{"compound": "LiVF3", "space_group": "R-3", "system": "under biaxial strain of -4.5% in the (0001) plane", "method": "GGA-PBEsol", "magnetic moment per atom [Bohr magnetons per atom]": 0.00}
{"compound": "Li2Ba2PAs", "space_group": "Pmm2", "method": "GGA-PBE", "remark": "without LO-TO splitting", "ω_max(Γ) [cm⁻¹]": 359}
{"compound": "CuBi2S4", "system": "2D form, lattice parameters set to MnBi2S4 values", "method": "LDA", "D(E) averaged from about 0.2 eV below to about 0.2 eV above EF [states/eV per atom]": 0.526}
{"compound": "Mn2CoNiP2", "space_group": "Pmn21", "system": "+4.5% biaxial strain in the (001) plane, other dimensions held", "method": "MACE-MPA-0 (machine-learned potential)", "E_strain [meV atom⁻¹]": 38.21, "mean in-plane normal stress in the tension-positive convention [GPa]": 10.67}
{"compound": "Mo4Se5S3", "space_group": "Cm", "method": "r2SCAN+D3(BJ)", "cell parameter a [Å]": 11.26, "cell parameter along the b axis [Å]": 6.505, "unit cell dimension c [Å]": 7.452, "mass density [g/cm3]": 6.194, "average nearest-neighbor distance ⟨dNN⟩ [Å]": 2.452, "β (conventional cell) [°]": 120.7}
{"compound": "CoNi3Si2", "space_group": "P-3m1", "method": "GGA-PBEsol", "D(E) averaged from about 0.2 eV below to about 0.2 eV above EF [states/eV per atom]": 0.562}
{"compound": "KCuF2", "space_group": "P4/mmm", "method": "GGA-PBE", "remark": "doubtful", "D(E) averaged from about 0.2 eV below to about 0.2 eV above EF [states/eV per atom]": 0.179}
{"compound": "HfNbCN", "space_group": "R3m", "method": "GGA-PBE", "D(E) averaged from about 0.4 eV below to about 0.4 eV above EF [states/eV per atom]": 0.329}
{"compound": "Hf3ZrNb2N6", "space_group": "P3m1", "system": "-3% biaxial strain in (0001), no Poisson relaxation", "method": "GGA-PBE", "average nearest-neighbor distance ⟨dNN⟩ [Å]": 2.198, "minimum first-shell coordination distance d_min of Hf [Å]": 2.186, "distance from hafnium to the furthest atom in its first coordination sphere [Å]": 2.231}
{"compound": "Ta2O5", "space_group": "Pmmn", "system": "lattice parameters set to V2O5 values", "method": "r²SCAN", "average nearest-neighbor distance ⟨dNN⟩ [Å]": 1.824, "average nearest-neighbor distance at the 5-coordinate Ta site [Å]": 1.916}
{"compound": "B2NP", "space_group": "P-6m2", "method": "GFN1-xTB (tight binding)", "remark": "doubtful: it relaxed to a cell whose proportions differ from the given one's by over 8%", "GH [GPa]": 15.76, "E_VRH [GPa]": 45.08, "single-crystal elastic constant C11 [GPa]": 398.9, "single-crystal elastic constant C12 [GPa]": 395.8, "single-crystal elastic constant C13 [GPa]": 11.91, "single-crystal elastic constant C33 [GPa]": 29.66}
{"compound": "Hf2AgCd", "space_group": "P4mm", "method": "PET-OMAD-S (machine-learned potential)", "single-crystal elastic constant C44 [GPa]": 65.32, "isotropic Poisson ratio (VRH)": 0.307, "polycrystalline longitudinal sound velocity [km/s]": 3.583, "isotropic aggregate VS [km/s]": 1.892, "Debye temperature ΘD from the average sound velocity [K]": 232.6}
{"compound": "GaAl3N4", "space_group": "Pm", "system": "under biaxial strain of -2% in the (010) plane", "experiment": "Al0.75Ga0.25N (alloy, wurtzite, P63mc): band gap 5.25 eV (film, 300 K, deep-UV photoluminescence)", "method": "r²SCAN", "computed minimum direct band gap [eV]": 4.283}
{"compound": "MnFe2Al", "space_group": "I4/mmm", "system": "at 3 GPa", "experiment": "MnFe2Al (Fm-3m) at ambient pressure: saturation moment per atom 0.295 μB (spontaneous magnetisation)", "method": "r²SCAN", "magnetic moment per atom [Bohr magnetons per atom]": 0.00}
{"compound": "SnGeSi2O8", "space_group": "Imm2", "system": "at 15 GPa", "method": "SevenNet-0 (machine-learned potential)", "cell volume per atom [Å³ per atom]": 9.0}
{"compound": "Mn3Co2Ni", "space_group": "P4/mmm", "method": "WC", "D(E) averaged from about 0.2 eV below to about 0.2 eV above EF [states/eV per atom]": 0.816, "electron spin polarization in an energy window around EF [%]": 57.69, "maximum local spin moment [Bohr magnetons]": 3.195}
{"compound": "Au3Ag3Sn2", "space_group": "Pmm2", "method": "GGA-PBEsol", "D(E) averaged from about 0.2 eV below to about 0.2 eV above EF [states/eV per atom]": 0.269}
{"compound": "Ba3Pb2", "space_group": "P43212", "method": "GGA-PBEsol", "remark": "doubtful: it includes the strain energy of another functional's geometry", "formation energy per atom [eV/atom]": -0.61}
{"compound": "hcp Os", "system": "under biaxial strain of +2% in the (11-20) plane", "method": "GGA-PBEsol", "D(E) averaged from about 0.2 eV below to about 0.2 eV above EF [states/eV per atom]": 0.623, "avg. Fermi velocity vF [10⁵ m/s]": 7.697, "E_strain [meV atom⁻¹]": 31.37, "mean in-plane normal stress in the tension-positive convention [GPa]": 17.39}
{"compound": "Zn2AsH", "space_group": "P4/mmm", "method": "GGA-PBEsol", "D(E) averaged from about 0.2 eV below to about 0.2 eV above EF [states/eV per atom]": 0.264, "avg. Fermi velocity vF [10⁵ m/s]": 8.933, "GH [GPa]": 26.90, "E_VRH [GPa]": 72.97, "single-crystal elastic constant C11 [GPa]": 112.7, "single-crystal elastic constant C12 [GPa]": 83.14}
{"compound": "GeO2", "space_group": "P6322", "experiment": "GeO2 (P42/mnm): volume 9.26 Å³/atom (diffraction)", "method": "r2SCAN+D3(BJ)", "cell volume per atom [Å³ per atom]": 17.4}
{"compound": "SiSn", "space_group": "P3m1", "system": "under biaxial strain of +2% in the (11-20) plane", "method": "MACE-MPA-0 (machine-learned potential)", "E_strain [meV atom⁻¹]": 6.131, "mean in-plane normal stress in the tension-positive convention [GPa]": 1.774}
{"compound": "NbP", "space_group": "I41md", "system": "-2% biaxial strain in the (001) plane", "experiment": "unstrained NbP (I41md): band gap 0 eV (a metal, no gap)", "method": "HSE", "computed band gap Eg [eV]": 0.00}
{"compound": "Na2CdSe2", "space_group": "Ibam", "method": "GGA-PBEsol", "min. optical phonon freq. at Γ (imag. as negative) [cm⁻¹]": 44.17}
{"compound": "HfTiO4", "space_group": "I-4m2", "system": "+0.5% biaxial strain in the (110) plane", "method": "RPBE", "cell volume per atom [Å³ per atom]": 13.3}
{"compound": "PbCuS2", "space_group": "P4/mmm", "system": "lattice parameters set to PbCuSe2 values", "method": "r2SCAN+D3(BJ)", "D(E) averaged from about 0.2 eV below to about 0.2 eV above EF [states/eV per atom]": 0.703, "avg. Fermi velocity vF [10⁵ m/s]": 4.216}
{"compound": "Ga4TeSeS2", "space_group": "Ama2", "method": "GGA-PBEsol", "cell volume per atom [Å³ per atom]": 22.3}
{"compound": "AgBSe2", "space_group": "Cm", "system": "at 5 GPa", "method": "PET-OMat-S (machine-learned potential)", "cell volume per atom [Å³ per atom]": 19.1}
{"compound": "Si2GeC", "space_group": "Cm", "system": "at 16 GPa", "method": "GGA-PBE", "cell volume per atom [Å³ per atom]": 13.7}
{"compound": "WSe3", "space_group": "P4/nmm", "method": "PET-MAD-S 1.6 (machine-learned potential)", "bulk modulus K [GPa]": 30}
{"compound": "Mn3GeO4", "space_group": "Cm", "system": "uniaxially strained by +1% along [010]", "method": "rev-vdW-DF2", "cell volume per atom [Å³ per atom]": 11.6}
{"compound": "NiCo3Si8", "space_group": "Cmmm", "system": "under biaxial strain of +1.6% in the (010) plane", "method": "CHGNet 0.3.0 (machine-learned potential)", "E_strain [meV atom⁻¹]": 1.527, "mean in-plane normal stress in the tension-positive convention [GPa]": 1.394}